Computed values

| Formula | Space group | System | measured | Method | Remark | Result |
|---|---|---|---|---|---|---|
| α-cristobalite beryllium difluoride | - | - | BeF2 (P6222): volume = 12.43 Å³/atom (diffraction) | HSE06 | - | volume 13.1 Å³/atom |
| BeHgZnTe3 | Imm2 | (010) surface, 8.5 Å film | - | TPSS | doubtful: it includes the strain energy of another functional's geometry | surface formation energy 0.18 J/m^2 |
| GeSi8C | R3m | (11-20) surface, 3.7 Å film | - | HSE06 | - | electron affinity (EA) 4.44 eV |
| Ti2Pt2S3Se5 | Pm | neutral Pt vacancy (site 2 of 2), calculated in a cell of 24 atoms | - | rVV10 | - | DOS near E_F (about ±0.4 eV) 0.420 states/eV per atom |